B19 TiPt (Pmma)
functional: MS2
lattice parameter along the a axis: 4.586 angstrom
unit cell dimension b: 2.745 angstrom
unit-cell edge length c: 4.828 angstrom
measured: a = 4.55 Å (powder, X-ray diffraction, on the paper's own axes)

Li2WO3(TeO3) (P2_1/c)
functional: PBE+U
lattice parameter along the a axis: 5.439 angstrom
unit cell dimension b: 13.238 angstrom
unit-cell edge length c: 8.635 angstrom
beta: 125.13 deg

rock-salt TaC (Fm-3m)
functional: HSEsol
lattice parameter along the a axis: 4.427 angstrom
measured: a = 4.452 Å

Na2Ta4O11 (R-3c)
functional: revPBE+D3
lattice parameter along the a axis: 6.229 angstrom
unit-cell edge length c: 36.747 angstrom
measured: a = 6.209, c = 36.619 Å (diffraction)

Na3Li(SO4)2·6H2O (R3c)
functional: vdW-DF2
lattice parameter along the a axis: 8.525 angstrom
unit-cell edge length c: 30.515 angstrom
measured: a = 8.44, c = 30.19 Å

LiClO4 (Pnma)
functional: BLYP
lattice parameter along the a axis: 8.830 angstrom
unit cell dimension b: 7.158 angstrom
unit-cell edge length c: 5.018 angstrom
measured: a = 8.645, b = 6.851, c = 4.825 Å (173 K, diffraction, on the paper's own axes)

strontium iron arsenide (I4/mmm)
functional: vdW-DF2
lattice parameter along the a axis: 4.055 angstrom
unit-cell edge length c: 12.746 angstrom
measured: a = 3.92, c = 12.36 Å (tetragonal, 298 K)

ErAu2 (I4/mmm)
functional: SCAN
lattice parameter along the a axis: 3.658 angstrom
unit-cell edge length c: 8.850 angstrom
measured: a = 3.662, c = 8.92 Å (MoSi2 type)

TlInP2Se6 (P-1)
functional: revTPSS
lattice parameter along the a axis: 6.492 angstrom
unit cell dimension b: 7.777 angstrom
unit-cell edge length c: 12.200 angstrom
angle between the b and c axes: 101.75 deg
beta: 93.55 deg
unit cell angle ∠(a, b): 111.70 deg

filled skutterudite EuOs4Sb12
functional: HSE06
lattice parameter along the a axis: 9.315 angstrom
measured: a = 9.319 Å (X-ray diffraction)

Li2B4O7 (I41cd)
functional: revPBE+D3
lattice parameter along the a axis: 9.461 angstrom
unit-cell edge length c: 10.246 angstrom
measured: a = 9.47, c = 10.26 Å (tetragonal)

cubic silicon diphosphate (Pa-3)
functional: r²SCAN
lattice parameter along the a axis: 7.660 angstrom
measured: a = 7.48 Å (K6_1 type)

vacancy-ordered double perovskite cesium hexabromostannate(IV)
functional: PBE0
lattice parameter along the a axis: 11.141 angstrom
measured: a = 10.79 Å (J1_1 (K2PtCl6 type), diffraction)

LaOs4Sb12 (Im-3)
functional: LAK
lattice parameter along the a axis: 9.509 angstrom
measured: a = 9.303 Å (X-ray diffraction)

YCd4O(BO3)3 (Cm)
functional: r²SCAN+D4
lattice parameter along the a axis: 7.903 angstrom
unit cell dimension b: 15.676 angstrom
unit-cell edge length c: 3.480 angstrom
beta: 99.91 deg

hcp yttrium (P6_3/mmc)
functional: B3LYP
lattice parameter along the a axis: 3.671 angstrom
unit-cell edge length c: 5.857 angstrom
measured: a = 3.65, c = 5.73 Å (hcp, 298 K)